DFT results

HfZrO4 (Pc) / optB88-vdW / calculated energy band gap: 3.97 eV
low-cristobalite AlPO<sub>4</sub> (No. 20) / PET-OMAD-S (machine-learned potential) / V/N: 15.4 A^3/atom; vs observed: AlPO4 (P3221): volume 12.88 Å³/atom (298 K, diffraction)
Re2NbZr (P4/mmm), +2.25% shear strain between [100] and [001] / PET-OMAD-S (machine-learned potential) / energy difference ΔE with respect to the unstrained lattice: 1.922 meV atom⁻¹ / τ<sub>shear</sub>: 1.675 GPa
Ti<sub>2</sub>ZrNi<sub>4</sub>Sb<sub>4</sub> (No. 121) / PBEsol / electron effective mass: 1.36 mₑ
TaV<sub>2</sub>Ge<sub>6</sub> (No. 21), cell parameters taken from TaNb<sub>2</sub>Ge<sub>6</sub> / PBEsol / electronic DOS in a window of about ±0.2 eV centered on the Fermi energy: 0.549 states/eV per atom
TiNb2Si2 (P4/mbm) / r2SCAN / V/N: 15.5 A^3/atom
TiPt2In (P4/mmm), on the lattice of ScPt2In / HSE06 / lowest zone-centre optic mode frequency (negative when imaginary): 68.14 1/cm
AgCu2InS4 (I-42m) / r2SCAN / ΔE<sub>f</sub>: -0.40 eV/atom